DFT results

Compound; Symmetry; System; Theory; Remark; Result; experimental value
cesium gold copper telluride CsAuCuTe2; Cmme; -; r2SCAN; -; lowest optical phonon at the zone centre (negative if imaginary) 24.44 cm⁻¹; -
lanthanum copper oxide LaCuO2; P6_3/mmc; (0001)-plane biaxial strain: -0.5%; PBE0; -; calculated smallest direct gap 4.771 eV; -
Mg-Rh-Cu compound Mg3Rh2Cu; P4/mmm; -; PBEsol; -; bulk modulus 107 GPa; -
Cs4Au2SbAs; Amm2; -; AK13; -; mean electron mass 0.61 m_e; -
Na2AlGaS4; I-42m; on the lattice of Na2AlGaSe4; r2SCAN; -; "lowest optical phonon at the zone centre (negative if imaginary) -57.63 cm⁻¹; mean electronic relative permittivity 4.195; long-wavelength refractive index (mean over directions) 2.048; birefringence (extraordinary less ordinary index) 0.219"; -
barium iridium boride BaIr3B2; P6/mmm; -; AM05+U; -; volume 13.9 Å³/atom; -
pyrochlore scandium disilicate; Fd-3m; (111)-plane biaxial strain: -1%; DD-RSH-CAM; -; calculated band gap 7.60 eV; -
Sb2Te2S; C2/m; -; MACE-MPA-0+D3(BJ) (machine-learned potential); -; highest zone-centre vibration of the computed cell 222.0 cm⁻¹; -
Sc2PdAu; P4/mmm; -; rMS-RPBEl; -; energy of formation -0.91 eV/atom; -
IrPt3Sn8; Pm-3m; -; MACE-MPA-0 (machine-learned potential); -; energy of formation -0.43 eV/atom; -
ZnCd4S4Te; I-4; -; mBEEF; -; energy of formation -0.71 eV/atom; -
K2NiF4-type Rb2MgF4; I4/mmm; +3% uniaxial strain along [100]; DD-PBE0; doubtful: the differences between the cells may be largely numerical noise or rounding; calculated smallest direct gap 12.04 eV; -
Ir-Rh-Pt-Al compound IrRhPt4Al4; C2/m; -; AM05; -; energy of formation -0.78 eV/atom; -
CuNbO3; C2/m; +0.8% biaxial strain in the (001) plane; HSE06; -; calculated band gap 2.16 eV; unstrained CuNbO3 (C2/m): optical gap = 2.0 eV (at an unstated temperature)
W2RhCu; I4/mmm; -; HSE06; -; "density of states within about 0.2 eV of the Fermi level 0.809 states/eV per atom; mean Fermi velocity 4.057 10⁵ m/s"; -
Li2SnGeSe3S; Cm; ε_biax = +1.6% in the (100) plane, all other strains zero; PBE0; -; calculated band gap 2.91 eV; -